First-principles data

When HfWTi2O8 in #25 is calculated with PET-MAD-S 1.6 (machine-learned potential), the volume is 18 Å³/atom. When SnSi2 in P-3m1 is calculated with TPSS, the volume is 24 Å³/atom. We ran r²SCAN+rVV10 on ZrCo6Ge6 in P6/mmm (+1% biaxial strain in the (0001) plane) and found that its volume is 13 Å³/atom. In experiments on unstrained ZrCo6Ge6 (P6/mmm), the volume is 13.32 Å³/atom (diffraction). When ScGaMgO4 in #160 ((10-10) biaxial strain, ε = +3%) is calculated with PET-MAD-S 1.6 (machine-learned potential), the volume is 12 Å³/atom. When NaCrO2 in #12 is calculated with PBEsol, the volume is 10 Å³/atom. We ran SevenNet-0 (machine-learned potential) on CuMnO2 in #2 (uniaxial [001] strain of +1.5%) and found that its volume is 12 Å³/atom. In the lab, unstrained CuMnO2 (C2/m) shows a volume of 11.38 Å³/atom (diffraction). We ran PET-OMat-S (machine-learned potential) on MnFeNi6 in P4/mmm (+1.2% biaxial strain in the (110) plane) and found that its volume is 11 Å³/atom. We ran PBE on Cs2AgSbI6 in #123 and found that its volume is 46 Å³/atom. We ran MACE-MPA-0 (machine-learned potential) on delta-MoN in #186 ((0001) biaxial strain, ε = +0.5%) and found that its volume is 10 Å³/atom. In the lab, unstrained MoN (P63mc) shows a volume of 10.01 Å³/atom (diffraction). We ran PBE on InGaAl2O6 in #8 ((001) biaxial strain, ε = +0.5%) and found that its volume is 11 Å³/atom. We ran r2SCAN on BaPbSn2O6 in #123 and found that its volume is 14 Å³/atom. When In2SeS in P-6m2 is calculated with PET-OMAD-S+D3(BJ) (machine-learned potential), the volume is 26 Å³/atom. When Ge2ZrSnO6 in #107 is calculated with PBEsol, the volume is 14 Å³/atom. We ran r²SCAN+D3(BJ) on Cd2SnZnO4 in #6 and found that its volume is 15 Å³/atom. When beta-HgS is calculated with PET-OMat-S (machine-learned potential), the volume is 27 Å³/atom. Measurements on HgS (F-43m) find a volume of 25.05 Å³/atom (diffraction). When δ-WN in #187 ((0001) biaxial strain, ε = +1.6%) is calculated with PBEsol, the volume is 10 Å³/atom. Experiment gives unstrained WN (P-6m2) a volume of 10.23 Å³/atom (diffraction). We ran MACE-MPA-0+D3(BJ) (machine-learned potential) on In3GaN4 in #215 and found that its volume is 15 Å³/atom. When Cs2TiBrI5 in #107 is calculated with r2SCAN, the volume is 43 Å³/atom. We ran PBE on Ruddlesden-Popper La2CoO4 in #139 (uniaxial [100] strain of -1%) and found that its volume is 13 Å³/atom. In experiments on unstrained La2CoO4 (Cmce), the volume is 13.50 Å³/atom (diffraction). We ran SevenNet-0 (machine-learned potential) on PtNi3Al4 in #123 (uniaxial [110] strain of -1.5%) and found that its volume is 13 Å³/atom. We ran r2SCAN on W in #225 and found that its volume is 16 Å³/atom. When W (Im-3m) is measured, the volume is 15.85 Å³/atom (298 K, diffraction). We ran rev-vdW-DF2 on hexagonal BN (uniaxial [1-100] strain of +1.6%) and found that its volume is 9 Å³/atom. Experimentally, unstrained BN (P63/mmc) has a volume of 9.04 Å³/atom (diffraction). We ran GFN1-xTB (tight binding) on AlB6N7 in Fmm2 (at 2 GPa) and found that its volume is 9 Å³/atom. We ran PET-OMat-S (machine-learned potential) on Cd2SSe in #156 and found that its volume is 28 Å³/atom.